crystal, space group, case, method, calculated minimum vertical band gap [eV], experimental value
wurtzite AlN, P63mc, -, DFT-PBEsol, 4.095, "band gap 6.2 eV (2H, 300 K)"
InSbSTe2, -, "sheet, on the lattice of BiSbSTe2", DFT-HSE06, 1.494, -
ruthenium diselenide, "Pnnm, no. 58", -, GW (G0W0 from PBE), 1.081, -
HfZr₃O₈, "P4̄2m, no. 111", -, HSE06@PBE, 6.258, -
GeSiN₂O, "Cc, no. 9", biaxially strained by +3% in the (010) plane, HSE06@PBE, 4.837, -
Zn₅S₂Se₂Te, "I4̄m2, no. 119", uniaxial [001] strain of +1%, PBEsol0, 2.705, -
Ruddlesden-Popper strontium orthostannate, "I4/mmm, no. 139", biaxially strained by -2% in the (100) plane, B3LYP, 5.580, "unstrained Sr2SnO4 (Cmce): optical gap 4.6 eV (roughly, at an unstated temperature, by optical absorption)"
Pb₃Zn₃S₅Te, "P3m1, no. 156", lattice parameters set to Cd₃Zn₃S₅Te values, DFT-r2SCAN, 0.930, -
W₂SSe₃, -, "sheet, uniaxial strain of +2% in the sheet plane, transverse to the shortest primitive vector", HSE06@PBE, 1.978, -
tin monoxide, "Pmn2₁, no. 31", -, HSE06@PBE, 2.552, SnO (P4/nmm): smallest direct gap 2.5 eV
Ge₃SiO₈, "C2/m, no. 12", -, PBE0@PBE, 4.923, -
rock-salt KCl, Fm-3m, at 2 GPa, WC, 5.382, KCl (Fm-3m) at ambient pressure: band gap 8.5 eV
ZrPtSi, "F4̄3m, no. 216", -, PBE0, 3.276, -
B-type yttrium oxide, -, -, PBE0@PBE, 6.718, "Y2O3 (cubic, Ia-3): band gap 5.6 eV"
luzonite AlGa₃As₄, -, -, PBEsol+D3, 0.922, "Ga0.75Al0.25As (alloy, F-43m): band gap 1.81 eV (film, 300 K, direct, reflectivity)"
Cd₄Zn₂S₅Te, "P3m1, no. 156", at 0.5 gigapascals, PBE0+D4, 1.784, -